Formula	Symmetry	System	Method	Remark	Result	experiment
LaNaO6Sn2	R3	-	HSE12s	doubtful	electron effective mass m* 0.39 m_0	-
Ba2LiPd	R3m	-	vdW-DF-C09	-	D(E) averaged from about 0.2 eV below to about 0.2 eV above E_F 0.841 states/eV per atom; ⟨v_F⟩ 3.166 10⁵ m/s	-
Al3NPAs	Cm	-	optB88-vdW	-	computed band gap E_g 0.2 eV	-
HgS4Te2Zn5	Cm	-	HSE	-	a 15.05 Å; cell parameter along the b axis 4.070 Å; lattice constant c 9.675 Å; crystallographic density D_x 5.305 g/cm3; average distance from each atom to its closest neighbor 2.425 Å; β angle of the conventional unit cell 105.8 deg	-
Co4NiPt	P6/mmm	at 12 GPa	GGA-PBEsol	without LO-TO splitting	top zone-centre optical mode 323 cm^-1	-
ScAsO4	P2/c	-	SevenNet-l3i5+D3(BJ) (machine-learned potential)	-	Voigt–Reuss–Hill shear modulus 81.15 GPa; E_VRH 212.2 GPa; Hill-averaged Poisson ratio 0.307; aggregate compressional wave velocity V_P 7.739 km s⁻¹; isotropic aggregate V_S 4.083 km s⁻¹; elastic-constant Debye temperature T_D 621.5 K	-
In3GaP2Sb2	R3m	+3.6% biaxial strain in the (0001) plane	HSE	-	atomic volume 30 Å3/atom	-
BiSeTe	C2/m	-	GGA-PBEsol	-	ΔE_f -0.2 eV/atom	-
tetragonal CHN	-	at 1.5 GPa	r2SCAN+D3(BJ)	-	computed band gap E_g 6.8 eV	-
zinc-blende CdO	-	at 6 GPa	GGA-PBEsol	without LO-TO splitting	top zone-centre optical mode 374 cm^-1	CdO (rocksalt, Fm-3m) at ambient pressure: highest zone-centre phonon = 262 cm⁻¹ (infrared measurements)
AlPtSr2	Amm2	-	BEEF-vdW	-	D(E) averaged from about 0.2 eV below to about 0.2 eV above E_F 0.661 states/eV per atom; ⟨v_F⟩ 4.192 10⁵ m/s	-
HfS3Se3V2	P3m1	-	EV93	-	D(E) averaged from about 0.2 eV below to about 0.2 eV above E_F 0.370 states/eV per atom; spin polarization around the Fermi energy 84.69 %; maximum spin magnetic moment on a single atom 1.254 μB	-
KO2Rh	R3m	-	GGA-PBEsol	-	ΔE_f -1.1 eV/atom	-
O6Ta3W	R3	-	PET-MAD-S 1.6 (machine-learned potential)	-	elastic stiffness coefficient c44 119.6 GPa; highest phonon frequency at q = 0 for the cell used in the calculation 589.2 cm^-1; Hill-averaged Poisson ratio 0.316; aggregate compressional wave velocity V_P 5.506 km s⁻¹; isotropic aggregate V_S 2.858 km s⁻¹; elastic-constant Debye temperature T_D 424.1 K	-
Zr3Sb2O3	Cmcm	-	SevenNet-l3i5 (machine-learned potential)	doubtful: it relaxed to a cell whose proportions differ from the given one's by over 8%	lowest zone-center optical phonon frequency (negative if imaginary) -78.40 cm^-1	-
AgAl	P4mm	-	EAM (force field)	-	atomic volume 17 Å3/atom	AgAl (R-3m): volume = 17.18 Å³/atom (diffraction)